Formula	Space group	Case	Functional	Remark	Result	observed
ullmannite-type IrBiSe	-	-	vdW-DF3-opt1	-	formation enthalpy -0.25 eV per atom	-
In3AlAs2Sb2	Pmm2	+3% uniaxial strain along [010]	PET-OMAD-S (machine-learned potential)	-	mean atomic volume 30.2 Å3/atom	-
MgZn3SeSTe2	Pm	-	r2SCAN	-	effective mass of electrons 0.17 m_0	-
strontium hafnate	R-3, #148	+1% biaxial strain parallel to (0001)	TPSSh	-	calculated min. direct gap 5.614 eV	SrHfO3 (Pnma): band gap = 6.1 eV (film, spectroscopic ellipsometry)
PbGeTe<sub>3</sub>	P-31m, #162	-	optB86b-vdW	-	mean atomic volume 32.5 Å3/atom	-
double perovskite tricalcium tungstate	-	under +2.25% shear between [100] and [010]	DD-r2SCANH	-	calculated bandgap 5.71 eV	unstrained Ca3WO6 (P21/c): band gap = 3.6 eV (powder, diffuse reflectance)
Ba<sub>2</sub>SrCaTe<sub>4</sub>	I4/mmm, #139	-	r2SCAN	-	calculated density 4.742 g/cc; average nearest-neighbor distance 3.374 Å; unit-cell parameter a 6.841 Å; c lattice constant 13.66 Å; average distance between Sr and its 6 nearest neighbours 3.455 Å; average distance between Ca and its 6 nearest neighbours 3.382 Å	-
GaBP<sub>2</sub>	R3m, #160	+2% biaxial strain parallel to (0001)	PBEsol	without LO-TO splitting	ω<sub>max</sub>(Γ) 720 1/cm	-
La<sub>2</sub>NiRhGe<sub>6</sub>	Amm2, #38	-	GAM	-	mean atomic volume 19.6 Å3/atom	-
antiperovskite Ti<sub>3</sub>AlC	-	+2.4% biaxial strain parallel to (001)	LDA	without LO-TO splitting	ω<sub>max</sub>(Γ) 750 1/cm	-
Au<sub>2</sub>CdHfSe<sub>2</sub>Te<sub>2</sub>	Fmm2, #42	-	HSE06	-	mean atomic volume 30.1 Å3/atom	-
Zn<sub>6</sub>S<sub>3</sub>SeTe<sub>2</sub>	P3m1, #156	-	MGGAC	-	effective mass of electrons 0.21 m_0	-
Ti<sub>2</sub>RuRh	Fm-3m, #225	-	PBEsol	-	formation enthalpy -0.74 eV per atom	-
NaAgC<sub>2</sub>	P4/mmm, #123	-	HSE06	-	mean atomic volume 19.1 Å3/atom	-
Mg<sub>2</sub>Cd<sub>3</sub>O<sub>5</sub>	I4/mmm, #139	-	r2SCAN	-	softest optical mode frequency at q = 0 (negative if unstable) 72.10 1/cm	-
Mg<sub>2</sub>SeTe	R-3m, #166	-2.4% (0001) biaxial strain, out-of-plane dimension fixed	HSE06	-	calculated min. direct gap 2.118 eV	-